Calculated properties

Formula & Space group & Case & Theory & Remark & Result & lab value \\
\hline
magnesium cadmium zinc sulfide MgCdZnS$_3$ & Cm, no. 8 & - & DD-PBE0 & - & calculated widest gap near the Fermi level 3.503 eV; calculated gap between filled and empty levels 3.503 eV & - \\
BeCdGe$_2$As$_4$ & I$\bar{4}$, no. 82 & gallium-on-germanium substitution ($\mathrm{Ga_{Ge}}$) (site 1 of 2), 1 in every 10 substituted & DFT-PBEsol & - & calculated widest gap near the Fermi level 0.380 eV; calculated gap between filled and empty levels 0.000 eV & - \\
scheelite-type BaWO4 & I41/a & - & EV93 & - & calculated widest gap near the Fermi level 5.033 eV; calculated gap between filled and empty levels 5.033 eV & - \\
CuGeF$_6$ & P$\bar{1}$, no. 2 & neutral vacancy on the copper sublattice ($\mathrm{V_{Cu}}$), 32 atoms per supercell & DFT-HSE06 & - & calculated widest gap near the Fermi level 3.171 eV; calculated gap between filled and empty levels 0.049 eV; net spin moment of the cell 5 μB; largest spin moment on one atom 1.316 μB & - \\
Cs2HgSnTe4 & No. 121 & Au_Hg center, 1 in 4 & DD-r2SCANH & doubtful & calculated widest gap near the Fermi level 0.668 eV; calculated gap between filled and empty levels 0.668 eV & - \\
magnesium cadmium selenide Mg$_2$CdSe$_3$ & Cc, no. 9 & arsenic-on-selenium substitution ($\mathrm{As_{Se}}$) (site 3 of 3), doped with 5.56% arsenic & DFT-HSE06 & - & calculated widest gap near the Fermi level 1.163 eV; calculated gap between filled and empty levels 0.967 eV; net spin moment of the cell 1 μB; largest spin moment on one atom 0.436 μB & - \\
Hf$_2$N$_2$O & C2/m, no. 12 & - & mBJ & - & calculated widest gap near the Fermi level 3.144 eV; calculated gap between filled and empty levels 3.144 eV & - \\
Ba2CaSnSe4 & P2/m & - & DFT-HSE06 & - & calculated widest gap near the Fermi level 2.223 eV; calculated gap between filled and empty levels 2.223 eV & - \\
Mg3Cd3S5Se & Pm & neutral Mg vacancy (site 1 of 3), 24-atom cell & r2SCAN50 & - & calculated widest gap near the Fermi level 1.337 eV; calculated gap between filled and empty levels 0.000 eV; largest spin moment on one atom 0.436 μB & - \\
Sr4Zn3F14 & P-62m & S substituting for F (site 4 of 4), 1 in 28 & DFT-HSE06 & - & calculated widest gap near the Fermi level 3.773 eV; calculated gap between filled and empty levels 2.494 eV; net spin moment of the cell 1 μB; largest spin moment on one atom 0.550 μB & - \\
zinc chromium aluminum sulfide ZnCrAlS$_4$ & Imma, no. 74 & silicon-on-aluminum substitution ($\mathrm{Si_{Al}}$), 1 in every 4 substituted & HISS & doubtful: the moment doesn't fit the electron count, so bands are partly filled on this k-mesh & calculated widest gap near the Fermi level 1.804 eV; calculated gap between filled and empty levels 0.000 eV; net spin moment of the cell 11.5 μB; largest spin moment on one atom 2.953 μB & - \\
M-type LuTaO4 & C2/c & Ir substituting for Lu, 1 in 4 & PBE0 & - & calculated widest gap near the Fermi level 4.140 eV; calculated gap between filled and empty levels 4.140 eV & - \\
GaAlNP & Pmc2$_1$, no. 26 & - & DFT-HSE06 & - & calculated widest gap near the Fermi level 1.037 eV; calculated gap between filled and empty levels 1.037 eV & - \\
NaH4AsO5 & P21/m & - & DD-RSH-CAM & - & calculated widest gap near the Fermi level 9.379 eV; calculated gap between filled and empty levels 9.379 eV & - \\
LiSb$_3$O$_4$Cl$_2$ & Amm2, no. 38 & magnesium-on-antimony substitution ($\mathrm{Mg_{Sb}}$) (site 1 of 3), 1 in every 9 substituted & DFT-HSE06 & - & calculated widest gap near the Fermi level 3.440 eV; calculated gap between filled and empty levels 0.000 eV & - \\
barium tungsten oxide Ba$_2$WO$_5$ & Pnma, no. 62 & - & B1WC & - & calculated widest gap near the Fermi level 4.195 eV; calculated gap between filled and empty levels 4.195 eV & band gap = 3.9 eV (powder, UV-vis diffuse reflectance) \\
Sr2AlNbO6 & Fm-3m & Na substituting for Sr, 12.5% Na & DFT-PBEsol & - & calculated widest gap near the Fermi level 3.125 eV; calculated gap between filled and empty levels 0.000 eV & - \\
Cu3Nb2O8 & P-1 & Mo substituting for Nb, 1 in 4 & r2SCAN+D3(BJ) & not the ground state & calculated widest gap near the Fermi level 0.444 eV; calculated gap between filled and empty levels 0.000 eV & Cu3Nb2O8 (P-1): band gap = 2.5 eV (film, 145 nm, 295 K, UV-vis absorption edge) \\
Mg$_2$Zn$_4$S$_5$Te & P3, no. 143 & aluminum-on-magnesium substitution ($\mathrm{Al_{Mg}}$) (4-fold site), 1 in every 6 substituted & DFT-HSE06 & - & calculated widest gap near the Fermi level 3.121 eV; calculated gap between filled and empty levels 0.000 eV & - \\
cesium thallium indium iodide CsTlIn$_2$I$_4$ & P2/m, no. 10 & barium-on-cesium substitution ($\mathrm{Ba_{Cs}}$), 1 in every 4 substituted & DFT-PBEsol & - & calculated widest gap near the Fermi level 1.719 eV; calculated gap between filled and empty levels 0.000 eV & - \\
Ba2AuO2I & R-3m & - & DFT-HSE06 & - & calculated widest gap near the Fermi level 3.417 eV; calculated gap between filled and empty levels 3.417 eV & - \\
FrK2NbO4 & I-42m & neutral Fr interstitial, 32-atom cell & DFT-PBEsol & - & calculated widest gap near the Fermi level 3.466 eV; calculated gap between filled and empty levels 0.000 eV & - \\
stannite Cu$_2$CdSiTe$_4$ & I$\bar{4}$2m, no. 121 & antimony-on-copper substitution ($\mathrm{Sb_{Cu}}$), 1 in every 8 substituted & SCAN+rVV10 & - & calculated widest gap near the Fermi level 0.326 eV; calculated gap between filled and empty levels 0.326 eV & - \\
In5NP4 & I-4 & - & HSE12s & - & calculated widest gap near the Fermi level 0.966 eV; calculated gap between filled and empty levels 0.966 eV & - \\
PNF$_2$ & Cmc2$_1$, no. 36 & arsenic-on-phosphorus substitution ($\mathrm{As_{P}}$), 1 in every 8 substituted & HSE06+D3 & - & calculated widest gap near the Fermi level 6.321 eV; calculated gap between filled and empty levels 6.321 eV & - \\
ZrTi3O8 & P-4m2 & neutral Ti interstitial, 48-atom cell & DFT-PBEsol & doubtful: the moment doesn't fit the electron count, so bands are partly filled on this k-mesh & calculated widest gap near the Fermi level 2.218 eV; calculated gap between filled and empty levels 0.000 eV & - \\
barium zirconium oxide BaZrO$_3$ & I4/mcm, no. 140 & - & GW (G0W0@r2SCAN) & - & calculated widest gap near the Fermi level 4.755 eV; calculated gap between filled and empty levels 4.755 eV & BaZrO3 (cubic perovskite, Pm-3m): band gap = 4.8 eV (powder, UV-visible spectroscopy) \\
Ba2MgB2O6 & R-3m & Zn substituting for B, 1 in 8 & DFT-HSE06 & - & calculated widest gap near the Fermi level 5.581 eV; calculated gap between filled and empty levels 0.000 eV; net spin moment of the cell 1 μB; largest spin moment on one atom 0.217 μB & - \\
WMoSSe$_3$ & P$\bar{6}$m2, no. 187 & - & r2SCAN+D3(BJ)-ATM & - & calculated widest gap near the Fermi level 0.676 eV; calculated gap between filled and empty levels 0.676 eV & - \\
calcium gallium oxide Ca$_2$Ga$_2$O$_5$ & Ima2, no. 46 & carbon-on-oxygen substitution ($\mathrm{C_{O}}$) (4-fold site), 1 in every 20 substituted & DD-r2SCANH & - & calculated widest gap near the Fermi level 4.362 eV; calculated gap between filled and empty levels 4.362 eV; net spin moment of the cell 2 μB; largest spin moment on one atom 1.145 μB & - \\
lanthanum titanium oxide La$_2$Ti$_2$O$_7$ & C2/m, no. 12 & - & r2SCAN+rVV10 & - & calculated widest gap near the Fermi level 4.571 eV; calculated gap between filled and empty levels 4.571 eV & La2Ti2O7 (monoclinic perovskite, P21): band gap = 3.8 eV \\
NiAs-type MgTe & P6$_3$/mmc, no. 194 & vanadium-on-magnesium substitution, 1 in every 36 substituted & r2SCAN+D3(BJ)-ATM & - & calculated widest gap near the Fermi level 1.226 eV; calculated gap between filled and empty levels 1.226 eV & undoped MgTe (phase not stated): band gap = 3.49 eV \\